First-principles data

According to HSE06 hybrid DFT, Nb₂Pd intermetallic (I4/mcm) (-0.8% isotropic strain within the (001) plane) has a calculated electronic band gap of 0.00 eV.
According to r²SCAN+D3(BJ), the tantalum tungsten vanadium sulfide Ta₂WVS₈ (Pmm2) (remark: without LO-TO splitting) has a highest Γ-point phonon frequency of 412 1/cm.
According to GGA-PBEsol, TiMo₂ intermetallic (Cmme) has a lowest zone-center optical phonon frequency (negative if imaginary) of 44.18 1/cm.
According to r²SCAN+SOC, NiRu intermetallic (Pm3̄m) (with the lattice vectors of NiMn) has a magnetic moment per atom of 0.01 μB per atom.
According to GGA-PBEsol, ordered Ta₀.₅Nb₀.₅PO₅ (Amm2) has a polycrystalline transverse sound velocity of 3.039 km/s and a Debye temperature from elastic constants of 427.5 K.
According to GGA-PBEsol, ordered Ba₀.₂₅Sr₀.₅Ca₀.₂₅Te (P2/m) (-0.5% isotropic strain within the (100) plane) (remark: without LO-TO splitting) has a highest Γ-point phonon frequency of 168 1/cm.
According to M08-SO, FSY (Pnma) ((001) plane strained biaxially by -3%, remaining dimensions unchanged) has a calculated minimum direct energy gap of 6.859 eV.
At the optB88-vdW level, Rb2NbSeCl5 (I4mm) (remark: without LO-TO splitting) shows a highest Γ-point phonon frequency of 337 1/cm.
At the DD-RSH-CAM level, the barium cadmium hydride Ba₂CdH₆ (Fm3̄m) shows a calculated electronic band gap of 3.05 eV.
As measured, MgNi2Sb (Fm-3m) has a volume of 13.84 Å³/atom (diffraction). According to HSE06 hybrid DFT, MgNi2Sb (Fm-3m) has a V/N of 14.2 Å³ per atom.
At the HSE06 hybrid DFT level, the magnesium zirconium oxide MgZrO₃ (Imma) shows a density of 4.617 g/cc, an average nearest-neighbor distance of 2.035 Å, an a of 5.694 Å, a lattice parameter b of 7.863 Å, a c lattice constant of 5.254 Å and a ⟨d⟩ from the Mg site to its 5 NNs of 2.137 Å.
At the GGA-PBEsol level, TiWRu6 (P4/mmm) shows a bulk modulus B of 303 GPa.
According to GGA-PBEsol, MoRu2Co (P4/mmm) has an orientationally averaged ρλ figure of merit of 6.739 10⁻¹⁶ Ω m², an in-plane ρ0 × λ (⊥ c) of 6.431 10⁻¹⁶ Ω m², a product of resistivity and electron mean free path along the c direction of 7.452 10⁻¹⁶ Ω m², a VRH Poisson's ratio of 0.272, a longitudinal sound velocity vl (polycrystalline) of 6.856 km/s and a polycrystalline transverse sound velocity of 3.835 km/s.
At the r2SCAN meta-GGA level, alpha′-Ag₃In (+1% axial strain in the [111] direction) (remark: doubtful: the k-mesh, or the interpolation on it, may be too coarse) shows a lowest zone-center optical phonon frequency (negative if imaginary) of 88.34 1/cm.
At the GGA-PBEsol level, the calcium lanthanum niobium oxide Ca₂LaNbO₆ (R3) (at 4 gigapascals) (remark: without LO-TO splitting) shows a highest Γ-point phonon frequency of 730 1/cm.
At the GGA-PBEsol level, B₆O (R3̄m) (at 2 gigapascals) shows a lowest zone-center optical phonon frequency (negative if imaginary) of 372.5 1/cm, a directionally averaged lattice thermal conductivity κL at room temperature of 248.5 W/m-K, a lattice contribution to the thermal conductivity normal to the c axis at room temperature of 272.8 W/m-K, a lattice thermal conductivity κL along c at room temperature of 200.1 W/m-K and a direction-averaged lattice contribution to the thermal conductivity at room temperature with every element isotopically pure of 285.2 W/m-K.